When chalcopyrite lithium indium ditelluride (+1.6% biaxial strain in the (110) plane) is calculated with r2SCAN+D3(BJ), the static dielectric constant is 9. Measurements on unstrained LiInTe2 (tetragonal, I-42d) find a static permittivity of 7.9. We ran DFT-PBEsol on HfNb4 (R-3m) and found that its bulk modulus is 163 GPa. When Ti4CoCuAl4 (Amm2) is calculated with DFT (LDA), the density of states within about 0.4 eV of the Fermi level is 0.773 states/eV per atom. When Mg2CdCuS4 (R3m) is calculated with DFT-HSE06, the density of states within about 0.2 eV of the Fermi level is 0.433 states/eV per atom. We ran DFT-HSE06 on Ba4ZnCuO6 (C2/m) and found that its largest spin moment on one atom is 0.612 μB. When AuAlS2 (Pccm) is calculated with DFT (LDA), the mean electron effective mass is 0.27 electron masses. When LuPd2Ga2 (I4/mmm) (on the lattice of LuPd2Si2) is calculated with OFR2, the density of states within about 0.2 eV of the Fermi level is 0.583 states/eV per atom. We ran GFN1-xTB (tight binding) on ordered Sn0.2Si0.8C (Imm2) (remark: doubtful) and found that its hole mass (harmonic mean over directions) is 0.859 m_e. When AlSiTe (R-3m) (+1.5% shear strain between [1-100] and [0001]) is calculated with r2SCANh, the calculated smallest direct gap is 2.057 eV. We ran r2SCAN+D3(BJ) on trisilver phosphate (P-3m1) and found that its density is 6.414 g/cm³, its mean distance to the nearest neighbour is 1.815 Å, its lattice constant a is 6.821 Å and its mean distance from the Ag site to its 2 nearest neighbours is 2.267 Å. As measured, Ag3PO4 (cubic, P-43n) has a density of 6.37 g/cm³ (298 K). We ran r2SCAN+D3(BJ) on CsBeBrCl2 (Cc) (+2.4% uniaxial strain along [100]) and found that its energy relative to the unstrained cell is 1.201 meV/atom and its uniaxial stress, positive in tension is 0.526 GPa. We ran r2SCAN+D3(BJ)-ATM on SrRhO6I (P312) and found that its volume is 14 Å³ per atom. We ran DFT-PBEsol on AgSb3 (P4/mmm) (on the lattice of AgIn3) and found that its density of states within about 0.2 eV of the Fermi level is 0.516 states/eV per atom, its mean Fermi velocity is 8.810 10⁵ m/s, its Drude plasma energy (mean over directions) is 8.493 eV, its Drude plasma energy (in the basal plane) is 9.111 eV, its Drude plasma energy (along c) is 7.097 eV and its resistivity times mean free path, ρλ (mean over directions) is 7.685 10⁻¹⁶ Ω m². When Pb3Zn3Te5Se (Cm) is calculated with PET-OMAD-S (machine-learned potential) (remark: doubtful: it includes the strain energy of another functional's geometry), the formation energy is -0.2 eV per atom. We ran DFT-HSE06 on Ta2O5 (Cmmm) (+1.2% biaxial strain in the (100) plane) and found that its volume is 14 Å³ per atom. As measured, unstrained Ta2O5 (Pmmm) has a volume of 12.73 Å³/atom (diffraction). We ran DFT-PBEsol on LaTiN2 (R-3m) and found that its elastic Debye temperature is 579.7 K. When Sr2IrCoSi2 (P-4m2) is calculated with DFT-r2SCAN, the volume is 24 Å³ per atom. We ran DFT (LDA) on ScIr2NiB (P4/mmm) and found that its volume is 13 Å³ per atom. When BaNbSbO6 (Cm) is calculated with DFT-PBEsol, the bulk modulus is 83 GPa. We ran DFT (LDA) on 1T-palladium diselenide (+2% uniaxial strain along [0001], other dimensions held) and found that its lowest optical phonon at the zone centre (negative if imaginary) is 119.3 cm⁻¹. We ran mBEEF on FeNbO4 (Cmmm) (remark: not the ground state) and found that its largest spin moment on one atom is 4.153 μB. When beta-tellurium(VI) oxide is calculated with PET-OMAD-S (machine-learned potential) (remark: without LO-TO splitting), the highest zone-center phonon frequency is 730 cm⁻¹. We ran DFT-HSE06 on CrFe4Pd (F-43m) and found that its net magnetic moment is 2.7 μB per atom. When Mg3Hf5ZrN3 (Cm) is calculated with DFT-PBEsol, the longitudinal speed of sound in a polycrystal is 4.425 km/s, the transverse speed of sound in a polycrystal is 2.322 km/s and the elastic Debye temperature is 300.7 K.